Simulation summary

1. La4Al6O15 (C2/c): an estimate of Ce³⁺'s light (r2SCAN+U ΔSCF and a learned potential's force constants) Ce(III) luminescence Stokes shift (est.) 0.29 eV, predicted full width at half maximum of each of the two Ce³⁺ emission sub-bands at 300 K 218 meV
2. BaGa2I6 (No. 146): an estimate of Ce³⁺'s light (r2SCAN+U ΔSCF and a learned potential's force constants) Ce(III) luminescence Stokes shift (est.) 0.11 eV, predicted full width at half maximum of each of the two Ce³⁺ emission sub-bands at 300 K 125 meV
3. Gd(OH)2Cl (No. 11): an estimate of Ce³⁺'s light (PBEsol ΔSCF and a learned potential's force constants) Ce(III) luminescence Stokes shift (est.) 0.68 eV, predicted full width at half maximum of each of the two Ce³⁺ emission sub-bands at 300 K 330 meV
4. SrAlSiN3 (No. 9): an estimate of Ce³⁺'s light (r2SCAN+U ΔSCF and a learned potential's force constants) Ce(III) luminescence Stokes shift (est.) 0.53 eV, predicted full width at half maximum of each of the two Ce³⁺ emission sub-bands at 300 K 288 meV
5. NaYSe2 (R-3m): an estimate of Ce³⁺'s light (PBEsol ΔSCF and a learned potential's force constants) Ce(III) luminescence Stokes shift (est.) 0.19 eV, predicted full width at half maximum of each of the two Ce³⁺ emission sub-bands at 300 K 167 meV
6. Sr3Al2O6 (R-3): an estimate of Ce³⁺'s light (PBEsol ΔSCF and a learned potential's force constants) Ce(III) luminescence Stokes shift (est.) 0.33 eV, predicted full width at half maximum of each of the two Ce³⁺ emission sub-bands at 300 K 242 meV
7. Y3GaO6 (No. 36): an estimate of Ce³⁺'s light (r2SCAN+U ΔSCF and a learned potential's force constants) Ce(III) luminescence Stokes shift (est.) 0.45 eV, predicted full width at half maximum of each of the two Ce³⁺ emission sub-bands at 300 K 282 meV
8. GdF3 (No. 225): an estimate of Ce³⁺'s light (r2SCAN+U ΔSCF and a learned potential's force constants) (remark: in a strongly distorted host) Ce(III) luminescence Stokes shift (est.) 0.32 eV, predicted full width at half maximum of each of the two Ce³⁺ emission sub-bands at 300 K 229 meV
9. Gd4Ga2O9 (P21/c): an estimate of Ce³⁺'s light (r2SCAN+U ΔSCF and a learned potential's force constants) Ce(III) luminescence Stokes shift (est.) 0.38 eV, predicted full width at half maximum of each of the two Ce³⁺ emission sub-bands at 300 K 260 meV
10. low-BaSi2O5: an estimate of Ce³⁺'s light (PBEsol ΔSCF and a learned potential's force constants) Ce(III) luminescence Stokes shift (est.) 0.22 eV, predicted full width at half maximum of each of the two Ce³⁺ emission sub-bands at 300 K 188 meV
11. CaCuSF (No. 129): an estimate of Ce³⁺'s light (r2SCAN+U ΔSCF and a learned potential's force constants) Ce(III) luminescence Stokes shift (est.) 0.18 eV, predicted full width at half maximum of each of the two Ce³⁺ emission sub-bands at 300 K 165 meV
12. KGd(CO3)F2 (No. 70): an estimate of Ce³⁺'s light (PBEsol ΔSCF and a learned potential's force constants) Ce(III) luminescence Stokes shift (est.) 0.22 eV, predicted full width at half maximum of each of the two Ce³⁺ emission sub-bands at 300 K 193 meV
13. scheelite-type BaMoO4 (No. 88): an estimate of Ce³⁺'s light (r2SCAN+U ΔSCF and a learned potential's force constants) Ce(III) luminescence Stokes shift (est.) 0.51 eV, predicted full width at half maximum of each of the two Ce³⁺ emission sub-bands at 300 K 310 meV
14. SrAl2O4 (No. 4): an estimate of Ce³⁺'s light (r2SCAN+U ΔSCF and a learned potential's force constants) Ce(III) luminescence Stokes shift (est.) 0.35 eV, predicted full width at half maximum of each of the two Ce³⁺ emission sub-bands at 300 K 240 meV
15. LiGdO2 (No. 62): an estimate of Ce³⁺'s light (r2SCAN+U ΔSCF and a learned potential's force constants) Ce(III) luminescence Stokes shift (est.) 0.34 eV, predicted full width at half maximum of each of the two Ce³⁺ emission sub-bands at 300 K 252 meV
16. NaBa4B10O18ClF2 (No. 14): an estimate of Ce³⁺'s light (r2SCAN+U ΔSCF and a learned potential's force constants) Ce(III) luminescence Stokes shift (est.) 0.23 eV, predicted full width at half maximum of each of the two Ce³⁺ emission sub-bands at 300 K 194 meV